HSEsol run on double perovskite AlH6K2Li, biaxially strained by +0.8% in the (001) plane finished: calculated direct gap Eg,dir = 3.814 eV
GLLB-SC run on monoclinic Cu2GeS3 (Cc), +1.5% biaxial strain in the (010) plane, other dimensions held finished: calculated direct gap Eg,dir = 0.846 eV; vs experiment: unstrained Cu2GeS3 (Cc): band gap = 1.59 eV (exciton photoluminescence)
PBEsol0 run on O4PRb2Tl (#44) finished: calculated direct gap Eg,dir = 5.869 eV
revM11 run on Cd2O4Pt (#55) finished: calculated direct gap Eg,dir = 8.081 eV
DFT-HSE06 run on wolframite-type NbO4Sc (#13), under uniaxial strain of +1% in the [001] direction finished: calculated direct gap Eg,dir = 5.177 eV, ΔE vs. the undeformed cell = 0.804 meV atom⁻¹, uniaxial stress σ (positive in tension) = 2.251 GPa; vs experiment: NbO4Sc (P2/c): optical gap = 4.8 eV (from a fit with excitons, not a Tauc plot, at room temperature, by diffuse reflectance, on a powder)
DFT-HSE06 run on NaAuO2 (C2/m) finished: calculated direct gap Eg,dir = 3.428 eV
DFT-PBEsol run on BeO (#136) finished: calculated direct gap Eg,dir = 7.087 eV; vs experiment: BeO (P63mc): band gap = 10.5 eV
r²SCAN0 run on Al5As3Sb2 (#44) finished: calculated direct gap Eg,dir = 2.245 eV
DFT-HSE06 run on HfO4Sn (#11) finished: calculated direct gap Eg,dir = 4.745 eV
HLE17 run on HfTiS4 (P-3m1) finished: calculated direct gap Eg,dir = 0.606 eV
mBEEF run on As2BiH3Sr3Zn3 (#146) finished: calculated direct gap Eg,dir = 1.189 eV
Hartree-Fock+SOC run on FLuS (#129) finished: calculated direct gap Eg,dir = 8.991 eV
DD-r²SCANH+SOC run on AlCdCuTe3 (#8) finished: calculated direct gap Eg,dir = 1.496 eV
r²SCAN0 run on Ag2KO4Rb (#38) finished: calculated direct gap Eg,dir = 4.029 eV
HISS run on Cu2SeSiTe2 (#36) finished: calculated direct gap Eg,dir = 1.499 eV
DFT-HSE06 run on Al6P2AsSb3 (P3m1), on the lattice of Ga6P2AsSb3 finished: calculated direct gap Eg,dir = 1.100 eV
DFT-HSE06 run on MgPb3S4 (#38) finished: calculated direct gap Eg,dir = 1.522 eV
DFT-HSE06 run on orthorhombic BaSi2 (#62) finished: calculated direct gap Eg,dir = 1.503 eV; vs experiment: BaSi2 (Pnma): smallest direct gap = 1.39 eV (film, 500 nm, 295 K, direct absorption edge from photocurrent spectrum)
MS0 run on Ag2CaS4Sn (#121) finished: calculated direct gap Eg,dir = 1.329 eV
mBJ run on SrMg2Bi2 (I4/mmm), -2% biaxial strain in the (001) plane finished: calculated direct gap Eg,dir = 0.812 eV
r²SCANh run on F6SnSr (#149), [11-20]–[1-100] shear strain: +1.8% finished: calculated direct gap Eg,dir = 7.709 eV
HSEsol run on S2Zr (#166), under an applied pressure of 2 GPa finished: calculated direct gap Eg,dir = 2.188 eV
HSE12 run on Ga2GeO4 (#40), biaxially strained by +2% in the (010) plane finished: calculated direct gap Eg,dir = 5.032 eV
revPBE0 run on SrB2Se4 (Cccm) finished: calculated direct gap Eg,dir = 3.467 eV
DFT-HSE06 run on paraelectric Al2BaO4, under uniaxial strain of -0.75% in the [1-100] direction finished: calculated direct gap Eg,dir = 5.780 eV, ΔE vs. the undeformed cell = 0.306 meV atom⁻¹, uniaxial stress σ (positive in tension) = -0.877 GPa; vs experiment: Al2BaO4 (P63): optical gap = 6.5 eV (roughly, at 10 K, by ultraviolet excitation spectroscopy, on a powder)
MGGAC run on LaO8Ta2Y (#3), biaxially strained by -2.4% in the (001) plane finished: calculated direct gap Eg,dir = 4.921 eV
DFT-PBEsol run on Pb2Sn2SeTe3 (R-3m) (remark: doubtful: the gap is so narrow that the bands may be crossed or inverted) finished: calculated direct gap Eg,dir = 0.078 eV
DD-r²SCANH run on Ca3O7Sn2 (#65) finished: calculated direct gap Eg,dir = 5.092 eV
PBE0-1/3 run on GaAl2As3 (P3m1), -2% biaxial strain in the (10-10) plane finished: calculated direct gap Eg,dir = 3.205 eV
WC run on BMg3N3 (#123), ε = +2% along [001], all other strain components zero finished: calculated direct gap Eg,dir = 0.624 eV
DFT-PBEsol run on Br2ILi (#194), under uniaxial strain of +2% in the [1-100] direction finished: calculated direct gap Eg,dir = 0.632 eV
DFT-HSE06 run on CdS4Se2Zn5 (#156) finished: calculated direct gap Eg,dir = 2.460 eV, direction-averaged hole mass mh (harmonic mean) = 0.415 m_e, G_VRH = 28.69 GPa, isotropic Young's modulus in the Voigt–Reuss–Hill (VRH) scheme = 75.30 GPa, C11 = 106.6 GPa, C12 = 50.26 GPa